## wurtzite GaN (space group P6_3mc)
PET-OMAD-S (machine-learned potential) results
G_H: 102.3 GPa
Hill Young's modulus E_H: 258.6 GPa
stiffness matrix element C11: 333.3 GPa
stiffness matrix element C12: 130.2 GPa
stiffness matrix element C13: 86.58 GPa
stiffness matrix element C33: 366.8 GPa
measured: shear modulus 123 GPa (isotropic average of measured elastic constants), Young's modulus 287 GPa (wurtzite), C11 374 GPa (wurtzite), C12 145 GPa (298 K), C13 106 GPa (wurtzite), C33 398 GPa (wurtzite)

## Co-Cu compound CoCu3 (space group I4/mmm)
PET-OMat-S (machine-learned potential) results
G_H: 55.19 GPa
Hill Young's modulus E_H: 147.5 GPa
stiffness matrix element C11: 193.7 GPa
stiffness matrix element C12: 128.4 GPa
stiffness matrix element C13: 133.0 GPa
stiffness matrix element C33: 179.2 GPa

## AlP (aluminum phosphide) (space group P-6m2)
GFN1-xTB (tight binding) results
G_H: 29.38 GPa
Hill Young's modulus E_H: 78.46 GPa
energy difference ΔE with respect to the zincblende phase: 330.5 meV per atom
polycrystalline Poisson's ratio ν (Hill average): 0.335

## ordered CdI1.5Cl0.5 (space group R-3m)
PET-OMAD-S+D3(BJ) (machine-learned potential) results
G_H: 11.86 GPa
Hill Young's modulus E_H: 30.21 GPa
stiffness matrix element C11: 49.46 GPa
stiffness matrix element C12: 16.88 GPa
stiffness matrix element C13: 10.81 GPa
stiffness matrix element C33: 31.30 GPa

## VFe2Al (space group Fm-3m)
r2SCAN results
G_H: 162.9 GPa
Hill Young's modulus E_H: 398.5 GPa
stiffness matrix element C11: 461.7 GPa
stiffness matrix element C12: 128.5 GPa
stiffness matrix element C44: 160.6 GPa

## Li-Ag-Bi compound Li2AgBi (space group Fm-3m), using the Li2AgSn cell parameters
PET-OMAD-S (machine-learned potential) results
G_H: 16.39 GPa
Hill Young's modulus E_H: 45.18 GPa
stiffness matrix element C11: 65.07 GPa
stiffness matrix element C12: 60.38 GPa
stiffness matrix element C44: 44.02 GPa
polycrystalline Poisson's ratio ν (Hill average): 0.378

## HfZn2GeO6 (space group R3)
MACE-MPA-0 (machine-learned potential) results
G_H: 85.59 GPa
Hill Young's modulus E_H: 218.9 GPa
stiffness matrix element C11: 326.5 GPa
stiffness matrix element C12: 136.6 GPa
stiffness matrix element C13: 97.92 GPa
stiffness matrix element C33: 211.8 GPa

## Zr3InN4 (zirconium indium nitride) (space group Pm-3m)
SevenNet-l3i5 (machine-learned potential) results
G_H: 96.68 GPa
Hill Young's modulus E_H: 255.7 GPa
stiffness matrix element C11: 422.6 GPa
stiffness matrix element C12: 149.1 GPa
stiffness matrix element C44: 76.42 GPa
polycrystalline Poisson's ratio ν (Hill average): 0.323

## HfZr2WF12 (hafnium zirconium tungsten fluoride) (space group R-3m)
PET-OMat-S (machine-learned potential) results
remark: doubtful: it relaxed to a cell whose proportions differ from the given one's by over 8%
G_H: 20.42 GPa
Hill Young's modulus E_H: 56.17 GPa
stiffness matrix element C11: 115.0 GPa
stiffness matrix element C12: 49.15 GPa
stiffness matrix element C13: 74.71 GPa
stiffness matrix element C33: 72.91 GPa

## Hg3SeTe2 (space group I-4m2)
PBEsol results
G_H: 13.79 GPa
Hill Young's modulus E_H: 37.50 GPa
stiffness matrix element C11: 69.37 GPa
stiffness matrix element C12: 26.77 GPa
stiffness matrix element C13: 39.15 GPa
stiffness matrix element C33: 53.13 GPa

## MoSSe (space group P-3m1)
PBE+D3(BJ) results
G_H: 43.00 GPa
Hill Young's modulus E_H: 103.8 GPa
stiffness matrix element C11: 207.4 GPa
stiffness matrix element C12: 47.16 GPa
stiffness matrix element C13: 12.38 GPa

## Co-Ag-Cu compound Co2Ag3Cu11 (space group P3m1)
EAM (force field) results
G_H: 28.15 GPa
Hill Young's modulus E_H: 78.43 GPa
stiffness matrix element C11: 153.9 GPa
stiffness matrix element C12: 110.5 GPa
stiffness matrix element C13: 88.49 GPa
stiffness matrix element C33: 225.7 GPa

## SnWO5 (space group Cc)
PBEsol results
G_H: 53.95 GPa
Hill Young's modulus E_H: 136.5 GPa
polycrystalline Poisson's ratio ν (Hill average): 0.265
aggregate compressional wave velocity V_P: 4.761 km/s
transverse sound velocity v_t of the polycrystalline aggregate: 2.691 km/s

## NbMoN2 (niobium molybdenum nitride) (space group P-3m1)
PET-OMAD-S (machine-learned potential) results
G_H: 143.9 GPa
Hill Young's modulus E_H: 375.2 GPa
stiffness matrix element C11: 441.9 GPa
stiffness matrix element C12: 227.4 GPa
stiffness matrix element C13: 248.9 GPa
stiffness matrix element C33: 565.4 GPa

## SnS2 (tin sulfide) (space group I-42d)
MACE-MPA-0 (machine-learned potential) results
G_H: 7.59 GPa
Hill Young's modulus E_H: 18.38 GPa
stiffness matrix element C11: 19.94 GPa
stiffness matrix element C12: -0.90 GPa
stiffness matrix element C13: 12.77 GPa
stiffness matrix element C33: 25.76 GPa

## 2H-MoTe2, pressurized to 1 GPa
LDA results
G_H: 37.89 GPa
Hill Young's modulus E_H: 91.94 GPa
stiffness matrix element C11: 145.0 GPa
stiffness matrix element C12: 39.96 GPa
stiffness matrix element C13: 20.13 GPa